[r²SCAN+SOC] Sn3Ge7Si6 (Cm), point defect Ga_Ge (site 2 of 7), 1 out of 14: near-Fermi-level density of states (DOS, window half-width ≈ 0.4 eV) = 0.095 states/eV per atom
[LDA] β-MnB4O7: computed widest DOS gap near the Fermi level EF = 1.954 eV, computed energy gap between occupied and unoccupied states = 1.954 eV
[GGA-PBEsol] Ir2RhCo4Ni (P4/mmm), neutral Rh-on-Ir antisite (next to 8 Co and 4 Ni), 32-atom cell (remark: doubtful): total spin magnetic moment of the cell = 20.43 μ_B
[LDA] In5P3Sb2 (100) surface (C2), 4.8 Å thick layer (remark: doubtful: it includes the strain energy of another functional's geometry): γ_surf = 0.88 J/m^2
[r²SCAN] Ni3TlO6 (010) surface (C2/m), 12.7 Å thick layer: net magnetization = 0.10 μB per atom
[MACE-MPA-0 (machine-learned potential)] Ga6Co5Fe (001) surface (Immm), 18.1 Å thick layer: γ_surf = 1.54 J/m^2
[HSE06] VMg4O5 (001) surface (I4/m), 8.5 Å thick layer (remark: not the ground state): computed Eg = 1.58 eV
[HSE06@PBE] wurtzite GaP (11-20) surface (P63mc), 3.8 Å thick layer: computed lowest direct bandgap = 2.808 eV; vs measured: GaP (P63mc): band gap 2.19 eV (nanostructure, film, 10 K, photoluminescence excitation)
[GGA-PBEsol] CrHf4N3 (P63/mmc), point defect Ti_Hf (3-fold site), doped with 12.5% titanium: unit-cell parameter a = 3.132 Å, c-axis length = 24.20 Å, average of the 3 shortest interatomic distances from the doping site = 2.139 Å, volume change per atom = -1.974 %
[r²SCAN+rVV10] Cu2YLiP2 (10-10) surface (P-3m1), 6.8 Å thick layer: near-Fermi-level density of states (DOS, window half-width ≈ 0.2 eV) = 0.128 states/eV per atom
[GGA-PBEsol] Mg4Pt5Al (P4/mmm): single-crystal elastic constant C33 = 179.3 GPa, single-crystal elastic constant C44 = 85.77 GPa, Poisson's ratio from the Hill-averaged bulk and shear moduli = 0.306, isotropic aggregate VP = 4.381 km s⁻¹, S-wave velocity of the polycrystalline material = 2.317 km s⁻¹, Debye temperature from elastic wave velocities = 311.6 K
[GGA-PBEsol] CaO (10-10) surface (P63/mmc), 10.3 Å thick layer: ionization potential (IP) = 3.99 eV
[HSE03] ZrGeSSe3 (Cmc21), sheet, 2 layers: electron affinity χ = 3.98 eV
[HISS] Ga3Cu3Rh (0001) surface (P63/m), 6.2 Å thick layer (remark: doubtful: it includes the strain energy of another functional's geometry): γ_surf = 1.12 J/m^2
[DD-PBE0] Zn2MgS3 (I-4m2), neutral point defect Va_Mg, 30-atom supercell: computed widest DOS gap near the Fermi level EF = 2.801 eV, computed energy gap between occupied and unoccupied states = 0.597 eV, total spin magnetic moment of the cell = 2 μ_B, largest single-site spin moment (m_max) = 0.300 μ_B
[r²SCAN] MoTiSiC3 (P3m1), neutral point defect C_Si (site 1 of 2), 48-atom supercell: mean radial shift ⟨Δr⟩ of the defect's first neighbours (negative if inward) = -0.197 Å, maximum host-atom displacement = 0.343 Å
[HSE06] IrLi3O4 (P-1): computed energy gap between occupied and unoccupied states = 2.043 eV, largest single-site spin moment (m_max) = 1.193 μ_B
[PBEsol+DMFT] GaMnGe (P4/nmm), point defect Si_Ge, 1 out of 8 (remark: doubtful: the result may owe much to the strain of another method's geometry): largest screened d-shell local moment in the paramagnetic phase = 2.195 μ_B, largest equal-time local magnetic moment of any d shell = 2.754 μ_B
[SevenNet-l3i5 (machine-learned potential)] Ni6Cu4AlGa (C2/m) (remark: doubtful: the cell and its end members may not have kept one structure): enthalpy of mixing ΔH_mix from the P-3m1 end members Ni3Cu2Ga and Ni3Cu2Al = -0.109 meV per atom
[HSEsol] TlKI2 (11-20) surface (R-3m), 4.9 Å thick layer: computed Eg = 4.24 eV
[HISS] Cr7Nb6 (R-3m): near-Fermi-level density of states (DOS, window half-width ≈ 0.4 eV) = 0.588 states/eV per atom
[r²SCAN] In3La5O (Fmmm), point defect Zn_In (9-fold site), 1 out of 12: ΔE_sub = 0.91 eV
[r²SCAN+D4] MgH6Cu3O6Cl2 (P-3m1), neutral point defect Va_Cu, 36 atoms per supercell, pure elements as reference (remark: doubtful: it includes the strain energy of another functional's geometry): formation energy E_f = 3.29 eV
[rev-vdW-DF2] orthorhombic SnSe (Pnma), nanosheet, 3L: directionally averaged hole effective mass (harmonic mean) = 0.203 m0